DFT results

Compound & Symmetry & Case & Method & Remark & Result & experiment \\
\hline
Ba₂GaSbAs & P2₁/m & - & r2SCAN+rVV10 & - & enthalpy of formation -1.03 eV/atom & - \\
SrCaY₂S₄ & P2/m & - & DFT (r2SCAN) & - & enthalpy of formation -2.33 eV/atom & - \\
Zr₃Ir & I4̄2m & - & DFT (r2SCAN) & - & Zr 4d contribution to N(EF) in states per eV per Zr atom 1.02; Ir 5d contribution to N(EF) in states per eV per Ir atom 0.28 & - \\
K₂Ag₂MgCl₆ & R3̄m & - & r2SCAN+rVV10 & - & effective mass of holes in the a–b plane 1.9 m_e & - \\
ZrSnO₄ & C2/c & - & DFT (r2SCAN) & - & O 2p orbital occupancy per atom 5.0; barycentre of the filled part of the O 2p band referenced to the valence band edge Ev -2.20 eV & - \\
Cs3Sn4Br12 & Im-3m & - & r2SCAN+rVV10 & - & reflectivity (450 nm) 23 %; reflectivity (550 nm) 22 %; reflectivity (633 nm) 17 %; reflectivity (650 nm) 16 % & - \\
GdCoSi2 & Cmcm & - & DFT (r2SCAN) & - & EFG Vzz (Gd) 6.66 ×10²¹ V/m²; Gd-site field-gradient asymmetry parameter 0.31; magnitude of e²qQ/h at the Gd site 205 MHz; highest zero-field quadrupole resonance frequency of the Gd nuclei 104 MHz; EFG Vzz (Co) -0.59 ×10²¹ V/m²; Co-site field-gradient asymmetry parameter 0.29 & - \\
NbPt₆Sn & P4/mmm & - & DFT (r2SCAN) & - & bare conduction-electron plasma energy Ep 2.97 eV; minimum principal-axis bare plasma energy ħω_p,min 2.86 eV; lowest plasmon frequency 13.33 eV; solar absorptance of an opaque sample 42 %; luminous transmittance of a 10 nm thick film 13 %; spectral width of the hyperbolic regime 0.00 eV & - \\
Ni2CuZn3 & P4/mmm & - & DFT (r2SCAN) & metallic, and in good metals electrons carry most of the heat & K/μ 3.01; longitudinal acoustic velocity 5.05 km s⁻¹; shear wave velocity 2.42 km s⁻¹; mean sound velocity vm 2.73 km s⁻¹; T_Debye 356 K; minimum lattice thermal conductivity κ_min 1.1 W/mK & - \\
La6Co3In & P21/m & - & DFT (r2SCAN) & - & EFG Vzz (In) 15.0 ×10²¹ V/m²; In-site field-gradient asymmetry parameter 0.34; magnitude of e²qQ/h at the In site 281 MHz; highest zero-field quadrupole resonance frequency of the In nuclei 46.4 MHz & - \\
Mg5Pd3 & I4/mcm & - & DFT (r2SCAN) & - & volume 17.6 Å³/atom & - \\
EuTiO₃Cl & C2/m & recoil-free γ-ray resonance absorption by europium-151 & DFT (r2SCAN) & - & Eu isomer shift δ (vs. EuF₃) 1.0 mm/s & - \\
SrPtZnSi₂ & I4̄m2 & - & DFT (r2SCAN) & - & reflectivity (450 nm) 47 %; reflectivity (550 nm) 43 %; reflectivity (633 nm) 35 %; reflectivity (650 nm) 35 % & - \\
Fe₈Sn & I4/mmm & - & DFT (r2SCAN) & - & Fe-projected spin moment magnitude from a calculation with spin-orbit coupling 2.81 μ_B; net spin magnetisation including spin-orbit coupling 21.57 μB per formula unit & - \\
La₂IrZn₃ & Cm & - & DFT (r2SCAN) & - & volume 21.5 Å³/atom & - \\
CsAgPb2Cl6 & P1 & - & r2SCAN+rVV10 & - & Pb 6p orbital occupancy per atom 1.3; Cl 3p orbital occupancy per atom 5.5; barycentre of the filled part of the Cl 3p band referenced to the valence band edge Ev -2.36 eV & - \\
C18H20O & P-1 & - & r2SCAN+rVV10 & - & enthalpy of formation -0.08 eV/atom & - \\
ScHf₂Rh & Immm & - & DFT (r2SCAN) & - & Sc 3d contribution to N(EF) in states per eV per Sc atom 0.48; Hf 5d contribution to N(EF) in states per eV per Hf atom 0.63; Rh 4d contribution to N(EF) in states per eV per Rh atom 0.32 & - \\
ZnBeTe₂ & Pmn2₁ & - & GW (G₀W₀@r2SCAN) & - & calculated energy gap 2.97 eV & - \\
Ba₂CaAl₂As₄ & C2/m & - & r2SCAN+rVV10 & - & elastic tensor component C11 80.8 GPa; elastic tensor component C12 21.8 GPa; elastic tensor component C13 24.7 GPa; elastic tensor component C22 105 GPa; elastic tensor component C23 29.1 GPa; elastic tensor component C33 94.7 GPa & - \\
Rb₃AuGe₄ & Pmmn & - & DFT (r2SCAN) & - & calculated minimum direct band gap with spin-orbit coupling 1.18 eV & - \\
La₃MgTi₄O₁₂ & P1 & - & r2SCAN+U & - & K/μ 2.28; longitudinal acoustic velocity 6.87 km s⁻¹; shear wave velocity 3.62 km s⁻¹; mean sound velocity vm 4.04 km s⁻¹; T_Debye 525 K; minimum lattice thermal conductivity κ_min 1.5 W/mK & - \\
Ca₃Rh₆P₅ & Pmmn & - & DFT (r2SCAN) & - & average QTAIM atomic volume of Ca 12.4 Å³; average QTAIM atomic volume of Rh 17.4 Å³; average QTAIM atomic volume of P 17.3 Å³ & - \\
Tl3WO7 & Cmcm & - & DFT (r2SCAN) & - & EFG Vzz (W) -4.15 ×10²¹ V/m²; W-site field-gradient asymmetry parameter 0.99 & - \\
K₃ErSi₂O₇ & P6₃/mcm & - & hybrid DFT (HSE06) & 4f levels left out & calculated minimum vertical gap between the valence and conduction bands 5.37 eV & - \\
CaLaPd2 & P4/mmm & - & DFT (r2SCAN) & - & Ca 3d contribution to N(EF) in states per eV per Ca atom 0.31; La 5d contribution to N(EF) in states per eV per La atom 0.62; La 4f contribution to N(EF) in states per eV per La atom 0.067; Pd 4d contribution to N(EF) in states per eV per Pd atom 0.11 & - \\
VCo₂B₄ & Immm & - & DFT (r2SCAN) & - & V 3d orbital occupancy per atom 3.9; normalized first moment of the occupied V 3d projected density of states about EF -3.12 eV; Co 3d orbital occupancy per atom 7.8; normalized first moment of the occupied Co 3d projected density of states about EF -2.29 eV; B 2p orbital occupancy per atom 2.6; normalized first moment of the occupied B 2p projected density of states about EF -5.72 eV & - \\
Y₈GeP₃Te₄ & R3̄m & - & r2SCAN+rVV10 & - & Y 4d contribution to N(EF) in states per eV per Y atom 0.57; Ge 4s contribution to N(EF) in states per eV per Ge atom 0.003; Ge 4p contribution to N(EF) in states per eV per Ge atom 0.10; P 3p contribution to N(EF) in states per eV per P atom 0.057; Te 5s contribution to N(EF) in states per eV per Te atom 0.003; Te 5p contribution to N(EF) in states per eV per Te atom 0.079 & - \\
Co₂GaAl & P4/mmm & - & DFT (r2SCAN) & - & ⟨q_Bader⟩(Co) -1.13 e; ⟨q_Bader⟩(Ga) 0.25 e; ⟨q_Bader⟩(Al) 2.02 e & - \\
orthorhombic ilvaite (CaFe₃Si₂O₈(OH)) & - & - & r2SCAN+U & - & volume 10.5 Å³/atom & CaFe3Si2O8(OH) (P21/c): volume = 10.42 Å³/atom (138 K, diffraction) \\
Fe₂NbTe₃ & P2₁/m & - & r2SCAN+rVV10 & - & enthalpy of formation -0.29 eV/atom & - \\
KLiCdS2 & C2/m & - & DFT (r2SCAN) & - & non-SOC r2SCAN band gap 2.50 eV & - \\